Simulation summary

PW91 gives lanarkite (Pb2SO5) (+1% equibiaxial strain in (001)) a volume per atom of 16.5 Å3/atom. Experimentally, unstrained Pb2SO5 (C2/m) has a volume of 15.61 Å³/atom (diffraction).
DFT (PBE) predicts that PbSi2N4 in I-42d has a CBM effective mass of 0.26 mₑ.
DFT (PBE) predicts that Sr2AgO4 in I4/mmm (ε = +1.5% along [100], all other strain components zero) has a strain energy of 1.790 meV/atom and a uniaxial stress (+ tensile, − compressive) of 2.757 GPa.
DFT (PBE) gives ordered W0.75Mo0.25Si2 in Cmmm (ε_biax = +1% in the (100) plane, all other strains zero) (remark: doubtful: the average over energy may be far from the value at the Fermi level itself, and can even change the other way) a mean density of states in a window of roughly ±0.4 eV centred on EF of 0.142 states/eV per atom.
DFT (PBEsol) gives YSc2N3 in P-3m1 a volume per atom of 12.2 Å3/atom.
AM05 predicts that Ca3FeN3 in P63/m (+0.5% equibiaxial strain in (0001)) has a computed bandgap energy of 0.00 eV.
Stillinger-Weber (force field) gives ordered Cd0.75Zn0.25Se in P21 (+1% [001] uniaxial strain) a volume per atom of 26.5 Å3/atom.
DFT (PBEsol) gives ordered Sn0.5Si0.5O2 in P2 (-1.2% equibiaxial strain in (100)) a lattice parameter a of 5.786 angstrom, a length of lattice vector b of 5.207 angstrom, a c of 8.298 angstrom, a ρ_calc of 4.239 g/cm³, a ⟨dNN⟩ of 1.721 angstrom and a min. Si–1NN distance of 1.626 angstrom.
HSE06@PBE gives Cs2AuInCl6 in Pmn21 (on the lattice of Cs2AuInBr6) a computed bandgap energy of 2.16 eV.
r2SCAN meta-GGA predicts that Li3Cr2SbO6 in C2/m has a computed Eg sampled on the k-grid (possibly larger than the full-zone gap, set to 0 when less than 0.1 eV) of 0.85 eV.
HSE06@PBE gives B4As3Sb in Cm (-3% biaxial strain in the (001) plane, other dimensions held) a computed minimum direct band gap of 1.940 eV.
DFT (PBEsol) gives Ru4Ir in Cm (-1.5% [010] uniaxial strain) a lattice parameter a of 9.761 angstrom, a length of lattice vector b of 2.659 angstrom, a c of 10.32 angstrom, a ρ_calc of 14.83 g/cm³, a ⟨dNN⟩ of 2.627 angstrom and a min. Ir–1NN distance of 2.631 angstrom.